wurtzite SiGe (P63mc) by PW91 => calculated energy band gap 0.4 eV; vs lab value: Si0.5Ge0.5 (alloy, amorphous): optical gap 1.45 eV (film, hydrogenated a-Si,Ge:H, about 50 at.% Ge, glow discharge, Tauc plot)
TiSn3Se8 (P2/m), +1.5% biaxial strain in the (100) plane by vdW-DF2 (remark: doubtful: it relaxed to a cell whose proportions differ from the given one's by over 8%) => calculated energy band gap 0.0 eV
anatase TiO2 (I41/amd), -2% biaxial strain in the (110) plane by DFT-HSE06 => calculated energy band gap 3.5 eV; vs lab value: unstrained TiO2 (I41/amd): band gap 3.4 eV
rock-salt yttrium mononitride by GW (G0W0@PBEsol) => calculated energy band gap 0.7 eV; vs lab value: band gap 1.5 eV
wurtzite AlN (P63mc), -0.75% biaxial strain in the (0001) plane by HSE03 => calculated energy band gap 5.5 eV; vs lab value: unstrained AlN (adamantine, P63mc): band gap 6.2 eV (300 K)
orthorhombic Mg14SiSb (Amm2) by DFT-r2SCAN => calculated energy band gap 0.0 eV
L10 NiFe (P4/mmm), -3% (001) biaxial strain by DFT-r2SCAN => calculated energy band gap 0.0 eV
rhombohedral AuAlAsI (R3m) by RPBE => calculated energy band gap 1.1 eV
Ti2NbAl5 (Pmm2), -3% biaxial strain in the (100) plane by DFT-r2SCAN => calculated energy band gap 0.0 eV
2H-gallium(III) phosphide, -1.5% (0001) biaxial strain by WC => calculated energy band gap 1.3 eV; vs lab value: GaP (wurtzite, P63mc): band gap 2.13 eV (nanostructure, 4 K)
monoclinic Ga2AlBN4 (Pm) by PW91 => calculated energy band gap 3.0 eV
SrMgF4 (P4/mmm) by HSE06@PBE => calculated energy band gap 7.8 eV